Computed values

With DFT (LDA), we obtain for tetragonal Fe2CoNi (P4/mmm) a net moment of 1.85 μB per atom.

With PET-OMat-S (machine-learned potential), we obtain for rhombohedral Cd5S3SeTe (R3m) an energy of formation of -0.58 eV per atom.

With DFT (PBE), we obtain for a neutral H interstitial in MoN (P63/mmc) (32-atom cell, Mo-rich) a defect formation energy of 1.76 eV.

With DFT (PBE), we obtain for tetragonal Ca2MnFeSi2 (P-4m2) a density of states within about 0.4 eV of the Fermi level of 0.657 states/eV per atom, a spin polarisation near the Fermi level of -22.03 % and a largest spin moment on one atom of 2.201 μB.

Calculations on a (100)-oriented surface of monoclinic Y2Sc2InN5 (C2/m) (4.8-Å-thick slab) with DFT (LDA) (remark: doubtful: it includes the strain energy of another functional's geometry) yield a surface energy of 3.19 J/m².

Calculations on a neutral Ga vacancy (site 2 of 3) in rhombohedral Ga3AlP3As (R3m) (32 atoms per supercell) with DFT (PBEsol) yield a mean outward shift of the defect site's first shell of neighbours of -0.238 Å and a largest shift of a host atom of 0.267 Å.

With SevenNet-l3i5 (machine-learned potential), we obtain for β-GaAlO3 (C2/m) a volume of 10.2 Å³ per atom.

With DFT (PBE), we obtain for a substitutional Nb impurity at the W site in cubic WReO6 (Fm-3m) (1 of 4 replaced) (remark: doubtful) a substitution energy of -0.97 eV.

With DFT (PBE), we obtain for a (11-20)-oriented surface of trigonal PdNiGe (P3m1) (4.1-Å-thick slab) a density of states within about 0.2 eV of the Fermi level of 0.994 states/eV per atom.

With DFT (PBEsol), we obtain for a (100)-oriented surface of tetragonal LaAlTe3 (I-4m2) (8.8-Å-thick slab) an electron affinity of 5.14 eV.

Calculations on AuCuAl4 (I422) with PBE+D3 yield a calculated band gap of 0.00 eV.

Calculations on tetragonal YBiCl6 (P4/mmm) with DFT (PBEsol) yield a volume of 37.2 Å³ per atom.

With DFT (r2SCAN), we obtain for orthorhombic RuPdGe2 (Pmn21) a lattice constant a of 3.233 Å, a lattice constant b of 5.753 Å, a lattice constant c of 6.577 Å, a density of 9.576 g/cm³, a mean distance to the nearest neighbour of 2.476 Å and a shortest distance between two atoms of 2.454 Å.

Calculations on hexagonal YNb6Sn6 (P6/mmm) with DFT (r2SCAN) yield a density of states within about 0.4 eV of the Fermi level of 0.375 states/eV per atom.

With rev-vdW-DF2, we obtain for orthorhombic Ge2SSe (Pmc21) a volume of 22.3 Å³ per atom.

Calculations on a substitutional C impurity at the N site (next to 2 Al) in monoclinic YScAl4N6 (Cm) (dopant: C, 8.33%) with PBEsol0 yield a calculated gap between filled and empty levels of 2.038 eV, a net spin moment of the cell of 1 μB and a largest spin moment on one atom of 0.350 μB.

With DFT (PBE), we obtain for a (10-11)-oriented surface of rhombohedral Y2TeO6 (R-3) (9.8-Å-thick slab) a calculated smallest direct gap of 2.881 eV.

With DFT (PBEsol), we obtain for a two-dimensional structure of WTiTe2Se2 a mean distance to the nearest neighbour of 2.578 Å, a height between the outermost atoms of 3.840 Å, a lattice constant b of 6.051 Å, a mean distance from Te to its 3 nearest neighbours of 2.761 Å and a mean distance from Se to its 3 nearest neighbours of 2.525 Å.

Calculations on a substitutional Hf impurity at the Ti site (next to 3 C and 3 N) in trigonal Ti3CN2 (P-3m1) (1 of 12 replaced) with DFT (PBEsol) yield a substitution energy of 0.22 eV.

With hybrid DFT (HSE06), we obtain for a (110)-oriented surface of 3C-SiC (9.3 Å layer with hydrogen surface passivation) a calculated smallest direct gap of 2.986 eV. Measurements on bulk SiC (3C, F-43m) find a smallest direct gap of 6.0 eV (298 K).

With hybrid DFT (HSE06), we obtain for a (001)-oriented surface of B20 RuSi (9.4-Å-thick slab) a calculated band gap of 0.00 eV. In the lab, bulk RuSi (P213) shows a band gap of 0.26 eV (electrical transport).

With DFT (PBEsol), we obtain for a (110)-oriented surface of tetragonal PtNiAl2 (P4/mmm) (4.2-Å-thick slab) a work function of 4.96 eV.

Calculations on a two-dimensional structure of hexagonal MoSSe (P63mc) (3-layer stack) with optB88-vdW (remark: doubtful: the gap is so narrow that the bands may be inverted) yield a hole mass (harmonic mean over directions) of 1.108 m_e.

With optB88-vdW, we obtain for a two-dimensional structure of monoclinic SnPtSe4 (C2/c) (layer number N = 1) a cleavage energy of 0.38 J/m².